With HSEsol, we obtain for a (010)-oriented monoclinic La₂MnNiO₆ surface [#14] (10.8 Å film) a maximum spin magnetic moment on a single atom of 2.802 μB.
Calculations on the (11-20) surface of TlNiGaF6 [P312] (7.8 Å film) with r2SCAN yield a maximum spin magnetic moment on a single atom of 1.756 μB.
Calculations on a (11-20)-oriented trigonal NaTl₂CrCl₆ surface [#164] (13.8 Å film) with HSE06 yield a maximum spin magnetic moment on a single atom of 2.878 μB.
With PBEsol+U, we obtain for orthorhombic BaMnF₄ [#36] (remark: not the ground state) a maximum spin magnetic moment on a single atom of 4.688 μB. In the lab, it shows an ordered moment of 4.8 μB (for Mn, neutron diffraction).